Formula, Symmetry, System, experiment, Functional, Calculated band gap [eV]
MoRu2RhAl2, P4mm, -, -, DFT-LDA, 0.00
PbBi2S4, R-3m, -, -, DD-RSH-CAM, 1.31
trigonal W3NbSe7Te, P3m1, +1.5% [1-100] uniaxial strain, -, HSE12, 0.00
Ti5Ge2Si3, P2/m, -, -, DFT-LDA, 0.00
YPt2B2C, I4/mmm, -, "band gap 0 eV (LuNi2B2C type, a metal, no gap)", rev-vdW-DF2, 0.00
rock-salt rubidium chloride, Fm-3m, -, band gap 8.5 eV, r2SCAN meta-GGA, 5.55
hexagonal intermetallic VPd3, P63/mmc, "(0001) biaxial strain, ε = +0.75%", -, rVV10, 0.00
triclinic C8H26Al2N4, P-1, at 1.5 gigapascals, -, HSE06+D3(BJ), 5.00